Simulation summary

ordered Pd₂In₀.₅Al₀.₅ (space group #26) by r²SCAN+rVV10 -> bulk modulus 166 GPa
Ta₅S₂ (space group #139) by r2SCAN -> bulk modulus 87 GPa
AlTi₃ (space group #139) by r2SCAN -> bulk modulus 110 GPa; vs experimental value: AlTi3 (P63/mmc): bulk modulus = 113 GPa
LiN₃O₄·2H₂O (space group #15) by r²SCAN+rVV10 -> bulk modulus 24 GPa
CuYBaTe₂Se (space group #63) by r²SCAN+rVV10 -> bulk modulus 48 GPa
Al₁₇Ir₁₉Si₂₅ (space group #119) by r2SCAN -> bulk modulus 184 GPa
Ge₂MoN₄ (space group #194) by r2SCAN -> bulk modulus 99 GPa
IrHoSb (space group #189) by r2SCAN -> bulk modulus 135 GPa